Calculated properties

DFT (PBE) predicts that monoclinic Ge2Si5C [Pm, #6] has a length of lattice vector a of 6.466 angstrom, a unit-cell edge length b of 3.708 angstrom, a length of lattice vector c of 6.508 angstrom, a density ρ of 3.357 g/cm³, a mean nearest-neighbour distance of 2.193 angstrom and a lattice angle β of the conventional cell of 109.3 degrees.
DFT-LDA gives rhombohedral AlBAs2 [R3m, #160] an elastic modulus C33 of 237.4 GPa, an elastic modulus C44 of 52.75 GPa, a Poisson's ratio from the Hill-averaged bulk and shear moduli of 0.232, an estimated Vickers hardness (empirical correlation) of 9.314 GPa, a polycrystalline longitudinal sound velocity of 6.358 km/s and a transverse acoustic velocity v_T in polycrystalline form of 3.758 km/s.
DFT (PBE) gives orthorhombic NiPdPtFe [Pmmm, #47] (+3% biaxial strain in the (001) plane, other dimensions held) a density of electronic states g(E) within roughly 0.2 eV on either side of the Fermi level of 0.900 states/eV per atom, a mean Fermi velocity ⟨v_F⟩ of 2.810 10⁵ m/s, a spin polarisation near the Fermi level of -59.39 %, a maximum local spin moment of 3.250 Bohr magnetons, an energy relative to the unstrained structure of 29.11 meV per atom and a ⟨σ_∥⟩ (tension positive) of 10.68 GPa.
DFT (PBEsol) predicts that cubic Re3Si [Pm-3n, #223] has an average volume per atom of 14.1 Å3/atom.
MACE-MPA-0+D3(BJ) (machine-learned potential) gives orthorhombic TaScO4 [Cmc21, #36] (-1.2% uniaxial strain along [100]) an average volume per atom of 12.7 Å3/atom.
DFT-LDA predicts that tetragonal Pd6CoSi [P4/mmm, #123] has a formation energy from the elements of -0.17 eV per atom.
DFT (PBE) predicts that orthorhombic Sn2Cu3Ag3 [Pmm2, #25] has a formation energy from the elements of 0.06 eV per atom.
DFT (PBEsol) predicts that trigonal Bi2SrO6 [P-31m, #162] (+1.5% uniaxial strain along [0001]) has a static k value of 11.7.
DFT-LDA predicts that rhombohedral TaBiBa2O6 (+1% biaxial strain in the (0001) plane) has a CBM effective mass of 0.47 m₀.
PW91 gives orthorhombic Al3As2P [Cmc21, #36] a directional harmonic mean hole mass ⟨1/m_h*⟩⁻¹ of 0.343 m₀.
HSE06@PBE gives rutile ZnF2 a calculated electronic band gap of 6.09 eV. Experiment gives it a band gap of 7.0 eV.
GFN1-xTB (tight binding) predicts that Cu2HgCl4 [I-42m] (remark: doubtful: it relaxed to a cell whose proportions differ from the given one's by over 8%) has a directional harmonic mean hole mass ⟨1/m_h*⟩⁻¹ of 4.973 m₀, an arithmetic mean of the Voigt and Reuss shear moduli of 6.76 GPa, a Hill-averaged Young's modulus of 17.89 GPa, an elastic modulus C11 of 20.90 GPa and an elastic modulus C12 of 13.44 GPa.
DFT-LDA predicts that CaSrTi2O6 [Fm-3m] has a calculated electronic band gap of 1.82 eV.
PET-OMat-S (machine-learned potential) gives orthorhombic Co4Nb2TaTi [Amm2, #38] a formation energy from the elements of -0.19 eV per atom.
DFT (PBE) predicts that orthorhombic Ti2SrBaO6 [Amm2, #38] has a calculated electronic band gap of 1.89 eV. In experiments on Ba0.5Sr0.5TiO3 (alloy, Pm-3m), the optical gap is 3.2 eV (film, spin-coated at 8000 rpm on Si(100), annealed 850 C, reflectance Tauc plot).
GW (G0W0@PBE) predicts that WMoS2Se2 [P-6m2] (-2% uniaxial strain along [1-100]) (remark: doubtful) has a calculated lowest direct bandgap of 1.691 eV. In experiments on WMoS2Se2 (alloy, P63/mmc), the optical gap is 1.74 eV (nanostructure, UV-Vis absorbance).
rigid-ion Morse (force field) predicts that BaSrZr2O6 [Imm2] (remark: without LO-TO splitting) has a highest-frequency Γ mode without LO–TO splitting of 944 cm-1.
PET-OMAD-S (machine-learned potential) gives orthorhombic ordered W0.5Mo0.5S3 [Pmma, #51] (remark: doubtful: it relaxed to a cell whose proportions differ from the given one's by over 8%) an average volume per atom of 28.4 Å3/atom.
HSE06@PBE gives monoclinic ordered Ga0.25Al0.75N [Pm, #6] (+2.25% biaxial strain in the (001) plane) a calculated electronic band gap of 4.52 eV. As measured, Ga0.25Al0.75N (alloy, wurtzite, P63mc) has a band gap of 5.25 eV (film, 300 K, deep-UV photoluminescence).
rev-vdW-DF2 gives monoclinic GaB3N3As [Cm, #8] (at 3 GPa) an average volume per atom of 11.4 Å3/atom.
PET-OMat-S (machine-learned potential) gives Cu2Ge [P63/mmc] (at 6 GPa) an average volume per atom of 13.1 Å3/atom.
r2SCAN meta-GGA gives stannite ZnCu2GeS4 [I-42m, #121] an average volume per atom of 18.5 Å3/atom.
rev-vdW-DF2 predicts that rhombohedral GeSb2SeTe3 [R3m, #160] (-1.5% uniaxial strain along [11-20]) has a ⟨ε_⊥⟩ of 0.500 %.
WC gives hexagonal PbGaLa [P63/mmc, #194] a density of electronic states g(E) within roughly 0.2 eV on either side of the Fermi level of 0.326 states/eV per atom.